## Co2BeSi2 in P-4c2
r2SCAN meta-GGA results
theoretical bandgap energy: 0.0 eV

## Co2AlSi2 in P3m1
r2SCAN meta-GGA results
theoretical bandgap energy: 0.0 eV

## PdHfSe2 in P-3m1
HSEsol results
theoretical bandgap energy: 0.0 eV

## potassium oxide in I4/mmm
HSE06 hybrid DFT results
theoretical bandgap energy: 1.1 eV

## Li2IBr in I-42d
r2SCAN+rVV10 results
theoretical bandgap energy: 5.0 eV

## Na3LaI6 in R3
HSE06 hybrid DFT results
theoretical bandgap energy: 4.4 eV

## Be2BPS6 in C2
HSEsol results
theoretical bandgap energy: 3.0 eV

## BaLaLuO4 in Pnma
HSEsol results
theoretical bandgap energy: 5.1 eV

## NiTa2Se2S3 in Cmc21
r2SCAN+rVV10 results
theoretical bandgap energy: 0.0 eV

## α-NaFeO2-type potassium bismuth sulfide
DD-RSH-CAM with spin-orbit coupling results
theoretical bandgap energy: 1.8 eV
lab value: band gap = 1.55 eV (powder, diffuse reflectance)

## B1 aluminum nitride
GW (G0W0@r2SCAN) results
theoretical bandgap energy: 6.9 eV
lab value: AlN (wurtzite, P63mc): band gap = 6.3 eV (298 K)

## Rb4LiAgO4 in C2/m
HSE06 hybrid DFT results
theoretical bandgap energy: 2.8 eV